| crystal | space group | system | measured | functional | remark | bulk modulus [GPa] |
|---|---|---|---|---|---|---|
| Ta₂SiSeTe | P3m1 | - | - | r2SCAN+D3(BJ) | - | 57 |
| Hg2Cd2S3Se | Pmm2 | - | - | MACE-MPA-0 (machine-learned potential) | - | 46 |
| NiPdTi2 | Pm | - | - | MACE-MPA-0 (machine-learned potential) | doubtful | 138 |
| Ga2BP2As | I-4m2 | on the lattice of Al2BP2As | - | GGA-PBEsol | - | 92 |
| LaCr₇O₁₂ | Im3̄ | - | - | MACE-MPA-0 (machine-learned potential) | - | 205 |
| SrLaFeSnO₆ | Pc | - | - | r²SCAN | not the ground state | 167 |
| Ir₂Co₈CuNi | C2 | - | - | PET-OMat-S (machine-learned potential) | - | 163 |
| Ru₃Ir₂Ni₂ | R3̄m | - | - | MACE-MPA-0 (machine-learned potential) | - | 281 |
| MgPt6Ga | P4/mmm | - | - | MACE-MPA-0 (machine-learned potential) | - | 189 |
| Au₂Ga | Fm3̄m | - | - | PET-OMat-S (machine-learned potential) | - | 92 |
| B₃AlSb₄ | Amm2 | - | - | r²SCAN | - | 83 |
| NbSe₂ | Pa3̄ | - | NbSe2 (P63/mmc): bulk modulus = 41 GPa | GFN1-xTB (tight binding) | - | 64 |
| ordered IrNiGe₀.₅Si₀.₅ | P4mm | - | - | GGA-PBEsol | - | 248 |
| Ba2AlBi5 | I4mm | - | - | PET-OMat-S (machine-learned potential) | - | 33 |
| Mn14FeSn | Amm2 | - | - | SevenNet-0 (machine-learned potential) | - | 248 |
| ordered Sc₀.₈In₀.₂N | I4/m | - | - | MACE-MPA-0 (machine-learned potential) | - | 184 |
| MgGa₂SiN₄ | I4̄2m | - | - | r²SCAN | - | 195 |
| LaPdAs | I4₁md | - | - | BEEF-vdW | - | 88 |
| Y₆CuAuAl₄ | I4/mmm | - | - | GGA-PBEsol | - | 71 |
| Rb₄AuI₂Cl | P1̄ | - | - | PET-OMat-S (machine-learned potential) | - | 9 |
| Ru₆Al₅Si | Cmmm | - | - | PET-MAD-S 1.6 (machine-learned potential) | - | 208 |
| CsRuO₃ | R3̄m | - | - | SevenNet-l3i5 (machine-learned potential) | - | 33 |
| BiSbSe₂Te | P3m1 | with the lattice vectors of InSbSe₂Te | BiSbSe2Te (alloy, R-3m): bulk modulus = 46.5 GPa (high-pressure X-ray diffraction) | rev-vdW-DF2 | - | 54 |
| CsBaHgBi | F4̄3m | - | - | PET-MAD-S 1.6 (machine-learned potential) | - | 22 |
| PbTaNO₂ | P4/mmm | with the lattice vectors of BaTaNO₂ | - | GGA-PBEsol | - | 187 |
| ordered Al₀.₅Ga₀.₅Sb₀.₇₅As₀.₂₅ | P3m1 | - | - | GGA-PBEsol | - | 56 |
| ZnGeO₃ | R32 | - | - | GGA-PBEsol | - | 199 |
| ZrPdNi₂Si₄ | Pm | - | - | SevenNet-l3i5 (machine-learned potential) | - | 149 |
| Li₂NbVS₄ | P6̄m2 | with the lattice vectors of Li₂NbVSe₄ | - | GGA-PBEsol | - | 43 |
| Sn2Sb2O7 | C2/m | - | - | SevenNet-0 (machine-learned potential) | - | 89 |
| LuIn3 | Pm-3m | - | - | LDA | - | 70 |
| Nb8Mn | I4/mmm | - | - | GGA-PBEsol | - | 191 |